First-principles data

Formula, Symmetry, System, experiment, Method, Remark, Result
ZrTe2, -, "sheet, +0.5% uniaxial strain along a shortest lattice vector", -, CHGNet 0.3.0 (machine-learned potential), -, lowest optical phonon at the zone centre (negative if imaginary) 69.26 cm⁻¹
Bi4S3Te3, -, "sheet, +3% uniaxial strain in its plane, at right angles to a shortest lattice vector", -, PBEsol, doubtful, ionization energy 5.36 eV
hexagonal BiPd intermetallic, #194, "+2.4% uniaxial strain along [1-100], other dimensions held", -, CHGNet 0.3.0 (machine-learned potential), -, "energy relative to the unstrained cell 2.415 meV/atom; uniaxial stress, positive in tension 1.471 GPa"
orthorhombic ordered Hf0.75Zr0.25Se2, #38, -0.5% biaxial strain in the (001) plane, -, PBE, doubtful: the gap is so narrow that the bands may be crossed or inverted, calculated band gap 0.12 eV
trigonal SnMoSSe3, #156, -, -, rev-vdW-DF2, doubtful: it relaxed to a cell whose proportions differ from the given one's by over 8%, volume 22.6 Å³/atom
K2SnBr6, P4/mnc, -, "K2SnBr6 (phase not stated): formation enthalpy -1218 kJ/mol, or -1.4026 eV/atom (298 K)", PBE, -, formation energy -1.28 eV/atom
trigonal ZrSiC2, #156, -, -, PET-OMAD-S (machine-learned potential), -, elastic constant C44 14.75 GPa; Poisson's ratio (Hill average) 0.364
Cu2GaAlO4, P-3m1, -, -, PET-MAD-S 1.6+D3(BJ) (machine-learned potential), -, volume 10.3 Å³/atom
YGaN2, R-3m, -, -, WC, -, mean electron effective mass 0.40 m_e
orthorhombic hafnium titanium nitride (HfTiN), #31, -1.2% biaxial strain in the (010) plane, -, PBEsol, -, "density of states within about 0.2 eV of the Fermi level 0.459 states/eV per atom; energy relative to the unstrained cell 3.476 meV/atom; mean in-plane stress, positive in tension -3.271 GPa"
GeBi2Te4, -, "nanosheet, +1% biaxial strain in its plane", -, PET-OMAD-S (machine-learned potential), without LO-TO splitting, highest zone-center phonon frequency 169 cm-1
rhombohedral ordered Cd0.5Zn0.5Te, #160, -, -, PBEsol, -, volume 31.0 Å³/atom
trigonal Pt2Cu3 intermetallic, #164, on the lattice of Pt2Al3, -, WC, doubtful, density of states within about 0.2 eV of the Fermi level 0.785 states/eV per atom
tetragonal ordered In0.5Al0.5Sb, #115, -, -, PBE, -, formation energy -0.15 eV/atom
GeAs2STe3, Imm2, -, -, SevenNet-0 (machine-learned potential), doubtful: it relaxed to a cell whose proportions differ from the given one's by over 8%, volume 27.3 Å³/atom
tetragonal dysprosium yttrium vanadium oxide (DyYV2O8), #82, on the lattice of YInV2O8, -, r²SCAN0, -, net magnetic moment 0.42 μB/atom
2H-tungsten diselenide, -, -, volume 20.15 Å³/atom (diffraction), PET-OMat-S+D3(BJ) (machine-learned potential), -, volume 20.0 Å³/atom
tetragonal yttrium scandium aluminum nitride (YSc4Al2N7), #107, -1.6% biaxial strain in the (100) plane, -, PBE, -, volume 11.1 Å³/atom
Sc2CuS3Se, P-6m2, +0.75% uniaxial strain along [11-20], -, PBE+D3(BJ), -, net magnetic moment 0.05 μB/atom
rhombohedral antimony sulfide, #166, -, -, r²SCAN+rVV10, -, lowest optical phonon at the zone centre (negative if imaginary) 52.09 cm⁻¹
Ti2InC MAX phase, -, +0.75% biaxial strain in the (11-20) plane, -, PBEsol, -, strain normal to the (11-20) plane -0.316 %
orthorhombic hafnium zirconium titanium oxide (HfZrTi2O8), #25, +4.5% shear strain between [001] and [010], -, PBE, -, hole mass (harmonic mean over directions) 1.861 m_e
anatase-type zirconium dioxide, -, -2.25% uniaxial strain along [001], unstrained ZrO2 (phase not stated): band gap 5.8 eV (indirect), GLLB-SC, -, calculated band gap 7.01 eV
Au4In3Sn, Pmm2, -1.2% uniaxial strain along [001], -, PBE, -, longest distance from Au to its first shell of neighbours 3.157 Å; mean transverse strain 0.512 %
hexagonal manganese cobalt palladium germanide (Mn2CoPdGe2), #187, -, -, PBEsol, -, net magnetic moment 1.01 μB/atom
tetragonal PdIrAl4 intermetallic, #123, -, -, SCAN, doubtful: it includes the strain energy of another functional's geometry, formation energy -0.71 eV/atom
rhombohedral hafnium vanadium nitride (Hf2V3N5), #166, +1.6% biaxial strain in the (0001) plane, -, PBEsol, -, volume 9.8 Å³/atom
tetragonal CdTeMoO6, #113, -1.5% biaxial strain in the (001) plane, -, rev-vdW-DF2, -, strain normal to the (001) plane 1.109 %
tetragonal AlCu intermetallic, #123, -, -, PBE, -, "density of states within about 0.2 eV of the Fermi level 0.318 states/eV per atom; mean Fermi velocity 9.228 10⁵ m/s; Drude plasma energy (mean over directions) 8.222 eV; Drude plasma energy (in the basal plane) 7.648 eV; Drude plasma energy (along c) 9.265 eV; resistivity times mean free path, ρλ (mean over directions) 7.939 10⁻¹⁶ Ω m²"
ScYAl2O6, P-3m1, -2% biaxial strain in the (0001) plane, -, PBEsol0, -, calculated band gap 6.34 eV
wolframite-type scandium tantalate, #13, -, -, r2SCAN, without LO-TO splitting, highest zone-center phonon frequency 831 cm-1
γ′-Fe4C, -, +1.5% uniaxial strain along [111], -, SevenNet-l3i5 (machine-learned potential), -, "energy relative to the unstrained cell 1.060 meV/atom; uniaxial stress, positive in tension 2.158 GPa"